First-principles data

[hybrid DFT (HSE06)] Rb₂AgFeF₆ [Fm3̄m, No. 225]: formation energy per atom = -2.52 eV per atom
[DFT (PBE)] Sc₃Co₅Sb₃ [Imm2, No. 44]: formation energy per atom = -0.48 eV per atom
[DFT (r2SCAN)] NiMn₂Cr₃O₈ [R3̄m, No. 166]: formation energy per atom = -2.12 eV per atom
[r2SCAN+D3] Ca(OH)Br·H₂O [Pmm2, No. 25]: formation energy per atom = -1.66 eV per atom
[DFT (PBE)] LiGd₂FeO₆ [P2₁/c, No. 14]: formation energy per atom = -2.49 eV per atom
[DFT (r2SCAN)] Ti2OsPt3Zn2 [R3m]: formation energy per atom = -0.68 eV per atom
[DFT (r2SCAN)] NiMnO3 [P6322]: formation energy per atom = -1.60 eV per atom
[r2SCAN+D4] Si4H9Cl5 [P1]: formation energy per atom = -0.40 eV per atom
[DFT (r2SCAN)] NaGe2VO6 [C2/c]: formation energy per atom = -2.10 eV per atom
[r2SCAN+U] Fe₄F₁₃ [P4̄m2, No. 115]: formation energy per atom = -2.46 eV per atom
[DFT (r2SCAN)] Ca3In2Te4 [R-3m]: formation energy per atom = -1.33 eV per atom
[r2SCAN+rVV10] strontium sulfate (SrSO₄) [Cmcm, No. 63]: formation energy per atom = -2.46 eV per atom; vs measured: SrSO4 (celestite, Pnma): formation enthalpy = -345.3 kcal/mol (298 K)
[r2SCAN+rVV10] K2HfF6 [Cmcm]: formation energy per atom = -3.76 eV per atom
[DFT (r2SCAN)] ScAgSn [F4̄3m, No. 216]: formation energy per atom = -0.48 eV per atom
[DFT (PBE)] ZrCo₃Si₆ [Cmcm, No. 63], no spin: formation energy per atom = -0.56 eV per atom
[DFT (PBEsol)] Sr₂LuGaO₅ [Ima2, No. 46]: formation energy per atom = -2.83 eV per atom
[DFT (PBE)] K₂Ni(OH)₆ [R3̄, No. 148]: formation energy per atom = -1.11 eV per atom
[DFT (PBE)] BaMgSiO4 [P63]: formation energy per atom = -2.90 eV per atom
[r2SCANh] PbCuO2Br [Cmcm]: formation energy per atom = -0.91 eV per atom
[r2SCANh] LuCd₂TaO₆ [R3, No. 146]: formation energy per atom = -2.60 eV per atom
[DFT (PBE)] Ti₃Os₂Cu₃ [P4/mmm, No. 123]: formation energy per atom = -0.36 eV per atom
[rev-vdW-DF2] PtTa₂S₆ [C2/m, No. 12]: formation energy per atom = -0.88 eV per atom
[DFT (r2SCAN)] K2AgF6 [C2/m]: formation energy per atom = -2.01 eV per atom
[DFT (r2SCAN)] Hg9Te5 [P3m1]: formation energy per atom = -0.09 eV per atom
[DFT (r2SCAN)] ZnBe₂N₂ [I4/mmm, No. 139]: formation energy per atom = -0.80 eV per atom
[r2SCAN+U] NaCrZrF₇ [C2/m, No. 12]: formation energy per atom = -3.43 eV per atom
[DFT (r2SCAN)] K₂PtAs₂ [Pnma, No. 62]: formation energy per atom = -0.61 eV per atom
[DFT (r2SCAN)] KTb(SO₄)₂ [P3̄m1, No. 164]: formation energy per atom = -2.24 eV per atom
[DFT (r2SCAN)] Ti₃CuC [Pm3̄m, No. 221]: formation energy per atom = -0.43 eV per atom
[DFT (r2SCAN)] tetragonal lithium manganese(III) oxide [I4₁/amd, No. 141]: formation energy per atom = -2.19 eV per atom; vs measured: formation enthalpy = -836.3 kJ/mol
[DFT (r2SCAN)] Zr₂V₃Fe [R3̄m, No. 166]: formation energy per atom = -0.05 eV per atom
[DFT (PBE)] IrSi3BP4 [P1]: formation energy per atom = -0.45 eV per atom